Benchmark for rock-salt NiO

### Debye temperature
| source | value | notes |
|---|---|---|
| RPBE | 518 K | calculated |
| DFT-LDA | 519 K | calculated |
| rVV10 | 536 K | calculated |
| HSE | 632 K | calculated |
| vdW-DF2 | 534 K | calculated |
| PBE+U | 596 K | calculated |
| AM05 | 510 K | calculated |
| BEEF-vdW | 535 K | calculated |
| HSEsol | 645 K | calculated |
| GGA-PBEsol | 524 K | calculated |
| r²SCAN | 608 K | calculated |
| optB86b-vdW | 533 K | calculated |
| PBE0 | 632 K | calculated |
| GGA-PBE | 525 K | calculated |
| measured | 579 K | 298 K, from elastic constants, sound velocities |
| measured | 578 K | NaCl type, from elastic constants |
| measured | 595 K | NaCl-type, T -> 0 K |

### Lattice thermal conductivity at 300 K
| source | value | notes |
|---|---|---|
| r2SCAN+U | 42 W/(m K) | calculated |
| measured | 30 W/(m K) | thermal conductivity, 300 K |
| measured | 20 W/(m K) | thermal conductivity, ceramic, 300 K, 11.5% porosity |

### Shear modulus
| source | value | notes |
|---|---|---|
| rev-vdW-DF2 | 50.57 GPa | calculated |
| r2SCAN+U+rVV10 | 110 GPa | calculated |
| RPBE | 71.2 GPa | calculated |
| r2SCAN+U | 108 GPa | calculated |
| GGA-PBEsol | 76.2 GPa | calculated |
| BEEF-vdW | 76.6 GPa | calculated |
| vdW-DF3-opt2 | 77.9 GPa | calculated |
| DFT-LDA | 76 GPa | calculated |
| HSE | 108 GPa | calculated |
| r2SCAN+D4 | 102 GPa | calculated |
| PBE0 | 108 GPa | calculated |
| GGA-PBE | 74 GPa | calculated |
| rVV10 | 76.9 GPa | calculated |
| r²SCAN | 101 GPa | calculated |
| measured | 90.8 GPa | at 298 K, from the elastic constants |
| measured | 90.77 GPa | single crystal, 298 K |